First-principles data

1. orthorhombic Si₂Te (Cmcm), at 4 GPa: r²SCAN+rVV10 lattice parameter along the a axis 3.895 Å, unit-cell edge length b 19.38 Å, lattice constant c 3.789 Å, volumetric mass density 4.269 g/cm3, nearest-neighbor distance averaged over all atoms 2.388 Å, smallest first-neighbour distance of tellurium 2.505 Å
2. trigonal SSeTe₂Zr₂ (P3m1), -2% biaxial strain in the (0001) plane: r²SCAN+rVV10 lattice parameter along the a axis 3.785 Å, lattice constant c 13.02 Å, volumetric mass density 5.643 g/cm3, nearest-neighbor distance averaged over all atoms 2.705 Å, smallest first-neighbour distance of tellurium 2.896 Å, maximum first-shell bond length around tellurium 2.908 Å
3. Cu3AlS4 (I-42m): r2SCAN lattice parameter along the a axis 5.207 Å, lattice constant c 10.56 Å, volumetric mass density 4.011 g/cm3, nearest-neighbor distance averaged over all atoms 2.265 Å, smallest first-neighbour distance of aluminum 2.266 Å, maximum first-shell bond length around aluminum 2.266 Å
4. hexagonal SeV (P6₃/mmc), -2.4% biaxial strain in the (0001) plane: r2SCAN (remark: not the ground state) lattice parameter along the a axis 3.698 Å, lattice constant c 6.321 Å, volumetric mass density 5.763 g/cm3, nearest-neighbor distance averaged over all atoms 2.656 Å, smallest first-neighbour distance of vanadium 2.656 Å, maximum first-shell bond length around vanadium 3.160 Å [experimental value: unstrained SeV (NiAs type, P63/mmc): a = 3.58, c = 5.977 Å]
5. paraelectric Al₂BaO₄: HSE06 lattice parameter along the a axis 5.209 Å, lattice constant c 8.887 Å, volumetric mass density 4.060 g/cm3, nearest-neighbor distance averaged over all atoms 1.909 Å, smallest first-neighbour distance of oxygen 1.741 Å, maximum first-shell bond length around oxygen 1.751 Å [experimental value: a = 5.218 Å (hexagonal, subcell; superstructure doubles a, X-ray diffraction); Al2BaO4 (P63): density 3.99 g/cm³]
6. tetragonal Al₄GaN₂P₃ (I-4m2), -1.2% biaxial strain in the (001) plane: r2SCAN lattice parameter along the a axis 3.534 Å, lattice constant c 24.91 Å, volumetric mass density 3.186 g/cm3, nearest-neighbor distance averaged over all atoms 2.112 Å, smallest first-neighbour distance of gallium 2.282 Å, maximum first-shell bond length around gallium 2.282 Å
7. AlB2N3 (P-4m2), at 1.5 GPa: HSE06 lattice parameter along the a axis 2.695 Å, lattice constant c 11.82 Å, volumetric mass density 3.505 g/cm3, nearest-neighbor distance averaged over all atoms 1.654 Å, smallest first-neighbour distance of nitrogen 1.602 Å, maximum first-shell bond length around nitrogen 1.806 Å
8. monoclinic Ag₄ScY (C2/m), +1.5% biaxial strain in the (010) plane: r2SCAN lattice parameter along the a axis 9.875 Å, unit-cell edge length b 3.559 Å, lattice constant c 7.394 Å, volumetric mass density 7.769 g/cm3, nearest-neighbor distance averaged over all atoms 2.935 Å, smallest first-neighbour distance of yttrium 3.050 Å
9. tetragonal Br₅ClCs₂Ru (I4mm): PBEsol lattice parameter along the a axis 7.372 Å, lattice constant c 10.57 Å, volumetric mass density 4.634 g/cm3, nearest-neighbor distance averaged over all atoms 2.713 Å
10. cubic TeZn, at 6 GPa: r2SCAN lattice parameter along the a axis 5.920 Å, volumetric mass density 6.179 g/cm3, nearest-neighbor distance averaged over all atoms 2.563 Å, smallest first-neighbour distance of zinc 2.563 Å, maximum first-shell bond length around zinc 2.563 Å, volume strain ε_V -9.228 % [experimental value: TeZn (F-43m) at ambient pressure: a = 6.101 Å; TeZn (zincblende, F-43m) at ambient pressure: density 5.72 g/cm³ (300 K)]
11. Ba3Lu2O7 (I4/mmm): r2SCAN lattice parameter along the a axis 4.280 Å, lattice constant c 21.86 Å, volumetric mass density 7.245 g/cm3, nearest-neighbor distance averaged over all atoms 2.292 Å, smallest first-neighbour distance of barium 2.585 Å, maximum first-shell bond length around barium 3.039 Å
12. B2 CoGa (Pm-3m), +3% biaxial strain in the (111) plane: r2SCAN lattice parameter along the a axis 2.886 Å, volumetric mass density 8.897 g/cm3, nearest-neighbor distance averaged over all atoms 2.423 Å, smallest first-neighbour distance of gallium 2.423 Å, maximum first-shell bond length around gallium 2.525 Å, out-of-plane strain ε_⊥ for the (111) orientation -1.609 % [experimental value: unstrained CoGa (B2, Pm-3m): a = 2.875 Å]
13. orthorhombic O₃W (Pbcn): HSE06 (remark: doubtful: the cell may not be fully relaxed) lattice parameter along the a axis 7.582 Å, unit-cell edge length b 7.726 Å, lattice constant c 7.522 Å
14. InVO4 (Cmcm), -1.6% uniaxial strain along [100]: r2SCAN lattice parameter along the a axis 5.653 Å, unit-cell edge length b 8.593 Å, lattice constant c 6.685 Å, volumetric mass density 4.699 g/cm3, nearest-neighbor distance averaged over all atoms 1.774 Å, smallest first-neighbour distance of vanadium 1.659 Å [experimental value: InVO4 (Cmcm): a = 5.733, b = 8.501, c = 6.559 Å (powder XRD, on the paper's own axes); unstrained InVO4 (phase not stated): density 4.61 g/cm³ (crystalline phase)]
15. orthorhombic MnTi₃ (Immm), at 3 GPa: r2SCAN lattice parameter along the a axis 3.028 Å, unit-cell edge length b 4.406 Å, lattice constant c 8.899 Å, volumetric mass density 5.553 g/cm3, nearest-neighbor distance averaged over all atoms 2.493 Å, smallest first-neighbour distance of titanium 2.433 Å
16. tetragonal CoPt₈ (I4/mmm), at 15 GPa: r2SCAN (remark: doubtful: two programs disagree under PBEsol) lattice parameter along the a axis 8.166 Å, volumetric mass density 21.04 g/cm3, maximum first-shell bond length around cobalt 2.686 Å, volume strain ε_V -4.946 %